Calculated properties

When SrPtSi2 (Cmcm) is calculated with r²SCAN+rVV10, the energy of formation is -0.83 eV per atom.
When CaGa2S4 (calcium thiogallate) (P21/c, No. 14) is calculated with HSE06, the energy of formation is -1.26 eV per atom.
When Dy5Si2BO13 (Pm, No. 6) is calculated with r2SCAN, the energy of formation is -3.60 eV per atom.
When Pr2C2Te (C2/c, No. 15) is calculated with HSE06, the energy of formation is -0.83 eV per atom.
When CeAgSn (P63mc, No. 186) is calculated with r2SCAN, the energy of formation is -0.65 eV per atom.
We ran r2SCAN on HfTi3CN3 (Pm-3m) and found that its energy of formation is -1.71 eV per atom.
We ran r2SCAN on Li5BiO5 (C2/m) and found that its energy of formation is -1.77 eV per atom.
We ran HSE06 on La2ZnNiO6 (R-3, No. 148) and found that its energy of formation is -2.35 eV per atom.
We ran r2SCAN on LiRh2Al (Fm-3m, No. 225) and found that its energy of formation is -0.69 eV per atom.
We ran r²SCAN+rVV10 on YAgW2O8 (C2/m, No. 12) and found that its energy of formation is -2.51 eV per atom.
We ran r²SCAN+rVV10 on Nb4Rh2Te13 (C2/m, No. 12) and found that its energy of formation is -0.47 eV per atom.
We ran r²SCAN+U on Fe4Ga2O9 (Cc, No. 9) and found that its energy of formation is -1.84 eV per atom.
When MgZn7In8Al8O32 (Fmm2, No. 42) is calculated with r²SCANh, the energy of formation is -2.32 eV per atom.
We ran r2SCAN on PbZrO3 (Amm2) and found that its energy of formation is -2.70 eV per atom.
We ran r²SCAN+rVV10 on FeIn31Sn16Se16 (P2, No. 3) and found that its energy of formation is -0.26 eV per atom.
We ran r2SCAN on Ti6Zn7 (R-3m) and found that its energy of formation is -0.25 eV per atom.
We ran r2SCAN on Mn2FeCo (F-43m, No. 216) and found that its energy of formation is 0.04 eV per atom.
We ran r²SCAN+rVV10 on Ba3ZnON2 (P4/mmm) and found that its energy of formation is -1.27 eV per atom.
When LuBi3Cu4W8O32 (P-1) is calculated with HSE06, the energy of formation is -1.86 eV per atom.
We ran HSE06 on BiTa3Nb8O28F4 (Cmmm) and found that its energy of formation is -2.68 eV per atom.
When MnVTe3 (P21/m, No. 11) is calculated with r²SCAN+rVV10, the energy of formation is -0.51 eV per atom.
We ran r²SCANh on Pb8Zr7SnO24 (Pm-3m, No. 221) and found that its energy of formation is -2.52 eV per atom.
When La8Ag7CuO16 (P-1, No. 2) is calculated with r²SCANh, the energy of formation is -2.40 eV per atom.
When Pd12PbBi3 (Pmm2, No. 25) is calculated with r2SCAN, the energy of formation is -0.25 eV per atom.
When Ca3AsP (P21/c, No. 14) is calculated with r²SCAN+rVV10, the energy of formation is -1.32 eV per atom.
When BaPuO3 (barium plutonate) (Pm-3m, No. 221) is calculated with r2SCAN, the energy of formation is -3.29 eV per atom. Experiment gives BaPuO3 (Pnma) a formation enthalpy of -1661 kJ/mol (a second-law value, by Knudsen-cell mass spectrometry).
We ran r2SCAN on Cu2HgO4 (I41/a) and found that its energy of formation is -0.56 eV per atom.
When LiPtGa (P63/mmc, No. 194) is calculated with r2SCAN, the energy of formation is -0.67 eV per atom.
When NiRhGe (Pnma, No. 62) is calculated with r2SCAN, the energy of formation is -0.43 eV per atom.
We ran r²SCAN+rVV10 on Sc4C3 (I-43d) and found that its energy of formation is -0.67 eV per atom.
We ran HSEsol on HfW2O8 (C2/c) and found that its energy of formation is -2.56 eV per atom.
We ran PBEsol on La5Ge3 (P63/mcm, No. 193) and found that its energy of formation is -0.69 eV per atom.